First-principles data

With HSE06, we obtain for Ru2Ta (Cmmm) a cell volume per atom of 15 Å3/atom.
With SCAN, we obtain for Cd2Mg2Cs4As3P (Fmm2) (remark: doubtful: it includes the strain energy of another functional's geometry) an enthalpy of formation of -0.6 eV per atom.
With HSE06, we obtain for CrTa5 (C2/m) (-1% [001] uniaxial strain) an electronic density of states near the Fermi level (within about 0.2 eV) of 0.858 states/eV per atom, an elastic strain energy of 1.108 meV/atom and an axial stress under uniaxial loading (tensile positive) of -1.805 GPa.
Calculations on CuPd2Sc (P4/mmm) with r2SCAN yield a cell volume per atom of 15 Å3/atom.
Calculations on GaAl2In2P4As (Imm2) with HSEsol (remark: doubtful: it includes the strain energy of another functional's geometry) yield a formation energy referenced to the Imm2 phases of In2Al3P4As and In2Ga3P4As of -2.469 meV/atom.
Calculations on Rh3K3Te5Se (Cm) with HSE06 yield an enthalpy of formation of -0.8 eV per atom.
Calculations on AlGa4As2Sb3 (Cm) with LDA yield a conduction-band effective mass of 0.03 m_e.
Calculations on CuNiAs2 (P-3m1) with PBEsol+DMFT yield a maximum dynamically screened moment of a d shell in the paramagnetic state of 0.040 μB, a largest instantaneous d-shell magnetic moment of 1.002 μB and a quasiparticle mass enhancement 1/Z of 1.080.
With BEEF-vdW, we obtain for HfBaP2O8 (P-3m1) a calculated E_gap of 4.6 eV.
With r2SCAN, we obtain for Zn3MgTe2SSe (Amm2) an average high-frequency dielectric constant of 6.343 and a n_∞ (orientational average) of 2.518.
With PBEsol, we obtain for NbVNi2 (Imma) a longitudinal sound velocity v_l (polycrystalline) of 5.824 km s⁻¹, a speed of sound (shear waves, polycrystal) of 2.527 km s⁻¹ and a θ_D from the mean sound velocity of 362.1 K.
With r2SCAN-L, we obtain for LaSc (P-3m1) an electronic density of states near the Fermi level (within about 0.2 eV) of 1.640 states/eV per atom and an average Fermi velocity of 1.976 10⁵ m/s.
With GAM, we obtain for CdKP (P63/mmc) a conduction-band effective mass of 0.07 m_e.
With DD-RSH-CAM, we obtain for AlCs2AgF6 (Fm-3m) (constrained to the AgTl2AlF6 lattice) a calculated direct gap E_g,dir of 9.090 eV.
Calculations on SnHgCuAuS4 (I-4) with r2SCAN yield a lowest zone-center optical phonon frequency (negative if imaginary) of -37.61 cm⁻¹.
Calculations on Ga2Mg2Ca (I4/mmm) with HSE06 (remark: without LO-TO splitting) yield a highest optical phonon frequency at Γ of 264 cm⁻¹.
With HSE06, we obtain for Cd4K2Cs2AsP3 (Cm) (at a pressure of 2 GPa) (remark: without LO-TO splitting) a highest optical phonon frequency at Γ of 315 cm⁻¹.
Calculations on quaternary Heusler CoFeCrGe with RPA@PBEsol (remark: doubtful: it includes the strain energy of another functional's geometry) yield an enthalpy of formation of 0.0 eV per atom.
Calculations on TiHgCu2SSe3 (Cm) (strained +4.5% in shear between [001] and [010]) with PBEsol yield an elastic strain energy of 1.739 meV/atom and a τ_shear of 0.575 GPa.
Calculations on In2CdZnMg2 (P-4m2) with rMS-RPBEl yield an electronic density of states near the Fermi level (within about 0.4 eV) of 0.349 states/eV per atom.
With PBEsol, we obtain for InAgSc2 (P4/mmm) (at a pressure of 1 GPa) a lowest zone-center optical phonon frequency (negative if imaginary) of 95.75 cm⁻¹.
With r2SCAN+D3(BJ)-ATM, we obtain for Sc2Al3AgSe8 (Imm2) a conduction-band effective mass of 0.20 m_e.
Calculations on SnPtS2Se (C2/m) with r2SCAN+rVV10 (remark: doubtful) yield a conduction-band effective mass of 0.36 m_e.
With HSE06, we obtain for GaAcF6 (R-3m) (at a pressure of 16 GPa) a cell volume per atom of 11 Å3/atom.
With HSE06, we obtain for Ga2AlCu3S6 (C2/m) a density of 3.965 g/cm3, an average nearest-neighbor distance of 2.222 Å, an a of 6.216 Å, a lattice parameter b of 10.77 Å, a lattice constant c of 7.184 Å and a conventional unit cell angle β of 106.8 deg.
Calculations on orthorhombic Sb2Se3 (Pnma) with rev-vdW-DF2 yield a cell volume per atom of 28 Å3/atom. Experiment gives it a volume of 27.09 Å³/atom (diffraction).
Calculations on LaYAl2 (P4/mmm) with HSE06 yield a calculated E_gap of 0.0 eV.
Calculations on Co4PdPt (F-43m) with AM05 yield a cell volume per atom of 12 Å3/atom.
Calculations on TiNbVBi (I4/mmm) (+1% biaxial strain in the (100) plane) with r2SCAN yield a cell volume per atom of 18 Å3/atom.
With PBEsol, we obtain for GeHfO3 (P21/m) a bulk elastic modulus of 96 GPa.
Calculations on Fe (Fm-3m) (at a pressure of 5 GPa) with PBEsol+DMFT yield a maximum dynamically screened moment of a d shell in the paramagnetic state of 0.582 μB, a largest instantaneous d-shell magnetic moment of 1.899 μB and a quasiparticle mass enhancement 1/Z of 1.858.
With HSE06, we obtain for NbNaS3 (R-3) (remark: without LO-TO splitting) a highest optical phonon frequency at Γ of 420 cm⁻¹.